{"compound": "gadolinium pyrogermanate", "space_group": "C2/m", "method": "DFT-PBEsol", "volume [Å³ per atom]": 14.4, "expt.": "Gd2Ge2O7 (P1): volume = 13.02 Å³/atom (diffraction)"}
{"compound": "SrTeF6", "space_group": "C2/m", "method": "HISS+SOC", "theoretical band gap [eV]": 5.89}
{"compound": "CaAlAsO", "space_group": "P63mc", "system": "(11-20) face, 7.8 Å film", "method": "DFT (LDA)", "theoretical band gap [eV]": 2.19}
{"compound": "ordered inverse spinel zinc orthotitanate", "system": "tin-for-zinc substitution (6-fold site), 1 in 8", "method": "DFT (r2SCAN)", "theoretical widest gap near the Fermi level [eV]": 2.502, "theoretical gap between filled and empty levels [eV]": 0.000, "expt.": "undoped Zn2TiO4 (cubic inverse spinel, Fd-3m): optical gap = 3.56 eV (direct Tauc plot, phase assigned within multiphase powder, diffuse reflectance Tauc plot)"}
{"compound": "scandium indium bismuth oxide (Sc4InBiO)", "space_group": "P21/m", "method": "DFT (r2SCAN)", "lattice constant a [Å]": 6.089, "lattice constant b [Å]": 6.093, "lattice constant c [Å]": 8.360}
{"compound": "Cs2K2CdP2", "space_group": "R-3m", "method": "hybrid DFT (HSE06)", "formation energy [eV per atom]": -0.36}
{"compound": "YTeBr", "space_group": "Pmmn", "system": "2D form, 2 layers", "method": "r2SCAN+rVV10", "electron affinity [eV]": 4.02}
{"compound": "scandium zirconium tantalum oxide (ScZrTaO6)", "space_group": "P42nm", "system": "(100) face, 9.6 Å film", "method": "HISS+SOC", "remark": "doubtful: it includes the strain energy of another functional's geometry", "surface energy [J/m²]": 1.33}
{"compound": "V-Ir-Ni compound V6IrNi", "space_group": "Pm-3", "system": "manganese-for-nickel substitution, 1 in 4", "method": "DFT (r2SCAN)", "substitution energy [eV]": 0.09}
{"compound": "HfAgGe2", "space_group": "P4/nmm", "system": "(100) surface, 9.6 Å film", "method": "DFT (r2SCAN)", "density of states within about 0.2 eV of the Fermi level [states/eV per atom]": 0.554}
{"compound": "Mg3Y3IrZn2", "space_group": "P-62m", "method": "PET-MAD-S 1.6 (machine-learned potential)", "bulk modulus [GPa]": 57}
{"compound": "sodium lithium copper arsenide (NaLiCuAs)", "space_group": "Ama2", "method": "HSEsol", "electron effective mass [electron masses]": 0.37}